CsRbTeF$_{6}$ (P3), (0001) plane strained biaxially by -0.5% | vdW-DF3-opt1 (remark: doubtful: it relaxed to a cell whose proportions differ from the given one's by over 8%) | volume: 18 Å³ per atom
LaYV2O8 (I-4m2), at 12 GPa | HSE06 | volume: 13 Å³ per atom
L12 Pt$_{3}$In | PBEsol | volume: 16 Å³ per atom [measured: volume 15.86 Å³/atom (diffraction)]
vanadium aluminum carbide MAX phase (P6$_{3}$/mmc) | PBEsol | volume: 12 Å³ per atom